Calculated properties

When the (101̄1) face of V₄SiC₃ (P6₃/mmc) is calculated with r2SCAN, the surface energy is 2.0 J/m².
When Ta3Al2 (Cmmm) (compare: mixture) is calculated with RPBE, the volume in RPBE is 17.45 Å³ per atom and the formation energy in RPBE is -0.230 eV per atom.
When dibismuth tetroxide (C2/c) (temperature: 300, grain: 50) is calculated with r2SCAN+rVV10, the lattice thermal conductivity in its best direction at 300 K by the Boltzmann equation in r2SCAN is 6.41 W/(m K), the mean lattice thermal conductivity with one isotope of each element at 300 K by the Boltzmann equation in r2SCAN is 4.88 W/(m K), the share of the heat-carrying phonons' scattering that is by four-phonon collisions at 300 K by the Boltzmann equation in r2SCAN is 8.9 %, the free path beyond which half of the heat is carried at 300 K by the Boltzmann equation in r2SCAN is 19.4 nm, the lattice thermal conductivity along a at 300 K by the Boltzmann equation in r2SCAN is 5.57 W/(m K) and the lattice thermal conductivity along b at 300 K by the Boltzmann equation in r2SCAN is 4.29 W/(m K).
We ran r2SCAN on the (001) face of ZnAlSiAsTe₃ (Cm) (remark: may be polar) and found that its surface energy is 0.7 J/m².
When Ba₃Si₄P₆ (P2₁/m) is calculated with r2SCAN, the electron-phonon coupling λ with 0.1 holes per atom in r2SCAN is 0.54, the logarithmic mean energy of the phonons that couple with 0.1 holes per atom in r2SCAN is 9.5 meV, the superconducting temperature by anisotropic theory with 0.1 holes per atom in r2SCAN is 1.5 K and the superconducting temperature with 0.1 holes per atom in r2SCAN is 1.4 K.
When LiAl₄ (I4/m) is calculated with r2SCAN, the density is 2.37 g/cm³, the energy above competing phases is 38 meV/atom, the cohesive energy is 3.23 eV/atom and the states at Fermi level is 0.33 per eV per atom.
We ran r2SCAN on Li₅ZnSi₂ (I4̄2d) and found that its formation energy is -0.3 eV per atom.
We ran PBEsol on K₂PdS₂ (Immm) and found that its density is 3.51 g/cm³ and its energy above competing phases is -62 meV/atom.
We ran Boltzmann equation in the hybrid HSE06 on TlAgS (Pnma) (temperature: 300) and found that its mean width of the phonons, as a share of their frequency, at 300 K by the Boltzmann equation in HSE06 is 11.21 %.
When MnP-type iridium monosilicide (Pnma) is calculated with r2SCAN, the volume is 14 Å³ per atom. Experiment gives it a volume of 13.99 Å³/atom (diffraction).
When BaLaHfIrS₆ (P2₁) is calculated with HSEsol, the net magnetic moment is 0.0 μB per atom.
We ran PBEsol on FeBe₇GaB (R3̄m) and found that its volume is 8 Å³ per atom.
We ran r2SCAN's bands fitted to HSE06's (without spin-orbit coupling) on Bi2Te3 (Fddd) (temperature: 600, bands: hse06, doping: 19) and found that its band gap of the bands used, in HSE06, negative for an overlap is 0.59 eV.
When ordered AgGa₀.₅Al₀.₅O₂ (P3̄m1) is calculated with r2SCAN, the formation energy is -1.8 eV per atom.
We ran r2SCAN+rVV10 with independent particles and HSE06's gap on NdAsSe (Amm2) (gap: HSE06, wavelength: 589, thickness: 500) and found that its absorption coefficient at 589 nm is 21.06 per μm, its limiting solar efficiency of a film 500 nm thick is 11.8 % and its electronic permittivity by independent particles is 13.25.
When the (01-13) surface of KMg2ScS4 (P-3m1) is calculated with r2SCAN, the surface energy is 0.6 J/m².